Compound  Space group  Case  expt.  Theory  Remark  Result
rhombohedral intermetallic PtNi₃In₄  R3  -  -  MACE-MPA-0 (machine-learned potential)  -  Voigt–Reuss–Hill shear modulus 26.56 GPa; isotropic Young's modulus in the Voigt–Reuss–Hill (VRH) scheme 73.47 GPa; elastic stiffness constant C11 142.2 GPa; elastic stiffness constant C12 84.96 GPa; elastic stiffness constant C13 92.62 GPa; elastic stiffness constant C33 120.2 GPa
TlAlSb2  P-4m2  on the lattice of InAlSb2  -  MACE-MPA-0+D3(BJ) (machine-learned potential)  -  Voigt–Reuss–Hill shear modulus 16.24 GPa; isotropic Young's modulus in the Voigt–Reuss–Hill (VRH) scheme 44.71 GPa; elastic stiffness constant C11 88.40 GPa; elastic stiffness constant C12 39.97 GPa; elastic stiffness constant C13 53.31 GPa; elastic stiffness constant C33 72.11 GPa
B20 RuGe  P2₁3  -  -  DFT-PBEsol  -  Voigt–Reuss–Hill shear modulus 89.08 GPa; isotropic Young's modulus in the Voigt–Reuss–Hill (VRH) scheme 232.4 GPa; elastic stiffness constant C11 273.7 GPa; elastic stiffness constant C12 160.3 GPa; elastic stiffness constant C44 120.6 GPa
trigonal strontium cadmium fluoride (SrCd₂F₆)  P3̄m1  at the lattice parameters of SrCa₂F₆  -  SevenNet-l3i5 (machine-learned potential)  -  Voigt–Reuss–Hill shear modulus 25.81 GPa; isotropic Young's modulus in the Voigt–Reuss–Hill (VRH) scheme 70.06 GPa; elastic stiffness constant C11 111.4 GPa; elastic stiffness constant C12 63.92 GPa; elastic stiffness constant C13 67.89 GPa; elastic stiffness constant C33 114.0 GPa
tetragonal intermetallic CoRhAl₂  P4/mmm  -  -  PET-OMat-S (machine-learned potential)  -  Voigt–Reuss–Hill shear modulus 97.53 GPa; isotropic Young's modulus in the Voigt–Reuss–Hill (VRH) scheme 247.9 GPa; elastic stiffness constant C11 270.6 GPa; elastic stiffness constant C12 139.9 GPa; elastic stiffness constant C13 127.1 GPa; elastic stiffness constant C33 293.7 GPa
rhombohedral Ga₇N₆As  R3m  -  -  PET-OMAD-S (machine-learned potential)  -  Voigt–Reuss–Hill shear modulus 58.86 GPa; isotropic Young's modulus in the Voigt–Reuss–Hill (VRH) scheme 155.8 GPa; elastic stiffness constant C11 236.7 GPa; elastic stiffness constant C12 88.51 GPa; elastic stiffness constant C13 106.0 GPa; elastic stiffness constant C33 253.3 GPa
orthorhombic silver copper indium selenide (AgCuIn₂Se₄)  Aem2  -  -  PET-OMat-S (machine-learned potential)  -  Voigt–Reuss–Hill shear modulus 15.86 GPa; isotropic Young's modulus in the Voigt–Reuss–Hill (VRH) scheme 42.77 GPa; Γ-point frequency of the computational cell's topmost phonon branch 209.8 cm^-1; relative energy E_rel (reference: I4̄ ordering) 27.59 meV/atom; Poisson's ratio ν_H in the Hill approximation 0.348; v_L (polycrystal) 3.531 km s⁻¹
tetragonal intermetallic PtCu₂Al₃  P4/mmm  -  -  PET-OMat-S (machine-learned potential)  -  Voigt–Reuss–Hill shear modulus 27.54 GPa; isotropic Young's modulus in the Voigt–Reuss–Hill (VRH) scheme 77.28 GPa; elastic stiffness constant C11 134.5 GPa; elastic stiffness constant C12 130.8 GPa; elastic stiffness constant C13 117.8 GPa; elastic stiffness constant C33 219.1 GPa
cubic GeSi₇  P4̄3m  -  -  DFT (LDA)  -  Voigt–Reuss–Hill shear modulus 61.82 GPa; isotropic Young's modulus in the Voigt–Reuss–Hill (VRH) scheme 152.1 GPa; elastic stiffness constant C11 156.6 GPa; elastic stiffness constant C12 62.68 GPa; elastic stiffness constant C44 74.30 GPa
trigonal ZrTiO₄ (zirconium titanate)  P3̄m1  -  ZrTiO4 (alloy, Pbcn): Young's modulus 161 GPa (impulse excitation on ceramics of several porosities)  PBE+D3(BJ)  -  Voigt–Reuss–Hill shear modulus 37.73 GPa; isotropic Young's modulus in the Voigt–Reuss–Hill (VRH) scheme 96.10 GPa; elastic stiffness constant C11 335.8 GPa; elastic stiffness constant C12 93.19 GPa; elastic stiffness constant C13 9.97 GPa
orthorhombic intermetallic SnPb₇  Pmm2  -  -  MACE-MPA-0 (machine-learned potential)  -  Voigt–Reuss–Hill shear modulus 3.05 GPa; isotropic Young's modulus in the Voigt–Reuss–Hill (VRH) scheme 8.81 GPa
cubic intermetallic NiAg₃  Pm3̄m  -  -  PET-OMat-S (machine-learned potential)  -  Voigt–Reuss–Hill shear modulus 31.46 GPa; isotropic Young's modulus in the Voigt–Reuss–Hill (VRH) scheme 86.04 GPa; elastic stiffness constant C11 128.4 GPa; elastic stiffness constant C12 97.89 GPa; elastic stiffness constant C44 50.85 GPa; Poisson's ratio ν_H in the Hill approximation 0.367
cubic cobalt lead nitride (Co₃PbN)  Pm3̄m  -  -  PET-OMat-S (machine-learned potential)  -  Voigt–Reuss–Hill shear modulus 65.26 GPa; isotropic Young's modulus in the Voigt–Reuss–Hill (VRH) scheme 170.3 GPa; elastic stiffness constant C11 227.5 GPa; elastic stiffness constant C12 104.3 GPa; elastic stiffness constant C44 67.80 GPa; Poisson's ratio ν_H in the Hill approximation 0.305
trigonal Ta₄CN  P312  -  -  PET-MAD-S 1.6 (machine-learned potential)  -  Voigt–Reuss–Hill shear modulus 125.6 GPa; isotropic Young's modulus in the Voigt–Reuss–Hill (VRH) scheme 323.4 GPa; elastic stiffness constant C11 395.5 GPa; elastic stiffness constant C12 159.0 GPa; elastic stiffness constant C13 196.4 GPa; elastic stiffness constant C33 392.9 GPa
K4HgAs2  R-3m  -  -  PET-MAD-S 1.6 (machine-learned potential)  -  Voigt–Reuss–Hill shear modulus 6.70 GPa; isotropic Young's modulus in the Voigt–Reuss–Hill (VRH) scheme 17.65 GPa; elastic stiffness constant C11 26.62 GPa; elastic stiffness constant C12 10.34 GPa; elastic stiffness constant C13 7.97 GPa; elastic stiffness constant C33 39.92 GPa
orthorhombic VNF  Cmmm  -  -  MACE-MPA-0 (machine-learned potential)  not the ground state  Voigt–Reuss–Hill shear modulus 90.23 GPa; isotropic Young's modulus in the Voigt–Reuss–Hill (VRH) scheme 233.0 GPa